| compound | space group | case | theory | calculated band gap [eV] | lab value |
|---|---|---|---|---|---|
| trigonal Br1 Na5 S2 | P3m1 | - | an optimally tuned hybrid with spin-orbit coupling | 4.59 | - |
| RbHgF3 | Cmce | - | r²SCAN | 2.73 | - |
| orthorhombic Ge1 Pt1 S3 | Pmma | - | HSE06+D3 | 1.56 | - |
| LiBeF3 | R-3 | - | HSE06 | 10.05 | - |
| KAuCl3 | I4/m | - | HSE06 | 0.70 | - |
| rhombohedral F6 Hf1 Mg1 | R-3 | - | HSE06 | 10.29 | - |
| orthorhombic I3 Li1 Sn1 | Imm2 | - | HSE06 | 1.94 | - |
| orthorhombic Cs2 Mg1 O4 Si1 | Cmc21 | - | r²SCAN | 4.65 | - |
| trigonal Br2 I1 Rb2 Tl1 | P-3m1 | - | HSE06 | 3.97 | - |
| rhombohedral Ba1 Li2 Mg2 Si2 | R-3m | - | r²SCAN+rVV10 | 0.00 | - |
| NiRhP3S | Pc | - | HSE06 | 0.30 | - |
| tetragonal F2 O2 P1 Tl1 | I41 | - | HSE06 | 5.79 | - |
| orthorhombic Ba1 Ga1 La1 O5 Sr1 | Ima2 | spin-paired calculation | r²SCAN | 4.11 | - |
| monoclinic Hg3 In2 Se6 | C2 | - | HSE06 | 0.88 | - |
| CaP2O6 | C2/m | - | r²SCAN | 5.35 | - |
| triclinic Cd5 O20 Pb1 Ti7 | P1 | - | HSE06 | 3.02 | - |
| ThAu2Zn2 | I4/mmm | - | GGA-PBEsol | 0.00 | - |
| orthorhombic Cs2 Ge1 I6 Sn1 | Amm2 | - | r²SCAN+rVV10 | 0.39 | Cs2 Ge1 I6 Sn1 (alloy, R3m): band gap 1.5 eV (film, optical absorption) |
| rhombohedral O6 Sr3 W1 | R-3 | - | r²SCAN | 3.56 | - |
| rhombohedral Li1 Sb1 Se2 | R-3m | - | G0W0 with spin-orbit coupling | 1.08 | - |
| ZnScGaO4 | R3m | - | HSE06 | 4.25 | - |
| monoclinic Na1 Rb1 Te2 Zn1 | C2/m | - | HSE06 | 2.84 | - |
| orthorhombic Cs2 Ni3 S4 | Fddd | - | HSE06 | 2.45 | - |
| tetragonal Be12 Pd1 | I4/mmm | - | r²SCAN | 0.00 | - |